{"formula": "Al3As2Sb", "sg": "I-4m2", "case": "Ge substituting for Sb, 1 in 5", "xc": "PBEsol", "remark": "doubtful: it includes the strain energy of another functional's geometry", "energy of substitution [eV]": 0.82}
{"formula": "orthorhombic MoW", "sg": "Cmme, orthorhombic", "case": "(110) surface, 5.1 Å film", "xc": "PBEsol", "calculated electronic band gap [eV]": 0.00}
{"formula": "Rb2Hg7", "sg": "P-3m1", "xc": "PBEsol", "lattice parameter a [Å]": 6.829, "c-axis lattice parameter [Å]": 6.487, "density ρ [g/cm³]": 9.983, "average nearest-neighbor distance [Å]": 3.144, "mean interatomic distance between rubidium and its 18 nearest neighbouring atoms [Å]": 3.858, "measured": "a = 6.843, c = 6.577 Å (Rietveld refinement of powder diffraction data)"}
{"formula": "LuOF", "sg": "R-3m", "xc": "PBEsol+D3(BJ)", "V/N [Å^3/atom]": 12.1}
{"formula": "rhombohedral Fe7Nb5Ta", "sg": "R3m, rhombohedral", "xc": "PBE", "net magnetic moment μ [μ_B/atom]": 0.66}
{"formula": "rhombohedral AlGaPSb", "sg": "R3m, rhombohedral", "case": "V_Ga^{0}, 28-atom cell", "xc": "LDA", "calculated HOMO-LUMO gap [eV]": 0.000}
{"formula": "thenardite (Na2SO4)", "sg": "Fddd", "case": "(010) surface, 7.3 Å film", "xc": "PBEsol", "calculated electronic band gap [eV]": 4.31}
{"formula": "rock-salt PbTe", "case": "Sb_Te, 1 in 16", "xc": "PBEsol", "lattice parameter a [Å]": 6.425, "mean dopant-site bond length (CN = 6) [Å]": 3.143, "relative change in volume per atom [%]": -0.929}
{"formula": "orthorhombic Ga3AsP2", "sg": "Cmc2_1, orthorhombic", "case": "(100) surface, 11.6 Å film", "xc": "PBEsol", "calculated direct band gap [eV]": 1.580}
{"formula": "trigonal Zn5Ni5Cd2", "sg": "P-3m1, trigonal", "xc": "RPBE", "D(E) averaged from about 0.4 eV below to about 0.4 eV above E_F [states/eV per atom]": 0.698}
{"formula": "rhombohedral GaInSbAs", "sg": "R3m, rhombohedral", "case": "Pb_In, 1 in 7", "xc": "LDA", "remark": "doubtful", "energy of substitution [eV]": 0.78}
{"formula": "hexagonal NbTaP2", "sg": "P-6m2, hexagonal", "case": "(11-20) surface, 5.0 Å film", "xc": "r2SCAN", "remark": "doubtful: it includes the strain energy of another functional's geometry", "surface energy σ [J m-2]": 2.39}